According to DFT-PBEsol, 2H-Au has a V/N of 17.0 Å³ per atom. As measured, it has a volume of 17.77 Å³/atom (diffraction).

At the hybrid DFT (HSE06) level, Li6PO5I (F-43m) shows a V/N of 11.4 Å³ per atom.

At the SOGGA11 level, Hg2CdS2Se (Cmc2_1) shows a V/N of 29.7 Å³ per atom.

According to rigid-ion Morse (force field), SnGe3O8 (C2/m) (-1% uniaxial strain along [100]) has a V/N of 10.0 Å³ per atom.

According to PET-MAD-S 1.6 (machine-learned potential), Pb3Te2Br2 (C2/m) has a V/N of 38.7 Å³ per atom.

According to r2SCAN+D3(BJ), C7H5P (Pc) has a V/N of 11.9 Å³ per atom.

According to DFT-PBEsol, Al2NiCoIr2Hf2 (P-4m2) has a V/N of 14.6 Å³ per atom.

According to DFT-PBEsol, BaMn4InO7 (F-43m) has a V/N of 13.4 Å³ per atom.

At the PET-OMat-S (machine-learned potential) level, Ta3Nb2C5 (Immm) (+2.25% biaxial strain in the (010) plane) shows a V/N of 11.7 Å³ per atom.

At the PET-MAD-S 1.6 (machine-learned potential) level, lead zirconium nitride (PbZrN2) (I-42d) shows a V/N of 18.3 Å³ per atom.

At the MACE-MPA-0 (machine-learned potential) level, Al2PdIr2MnTi2 (P-4m2) shows a V/N of 14.3 Å³ per atom.

At the DFT (r2SCAN) level, zinc oxide (ZnO2) (Pa-3) (ε_[110] = +2%, uniaxial) shows a V/N of 9.8 Å³ per atom.

According to rVV10, C28H14I2N4 (P-1) has a V/N of 11.1 Å³ per atom.

According to rVV10, C10H6Cl2N2O4 (P-1) has a V/N of 11.5 Å³ per atom. When it is measured, the volume is 12.18 Å³/atom (230 K, diffraction).

According to AM05, Y2W intermetallic (I4/mmm) (pressurized to 4 GPa) (remark: doubtful: it relaxed to a cell whose proportions differ from the given one's by over 8%) has a V/N of 23.5 Å³ per atom.

At the DFT (r2SCAN) level, RuCo4Ni3 (C2/m) shows a V/N of 11.1 Å³ per atom.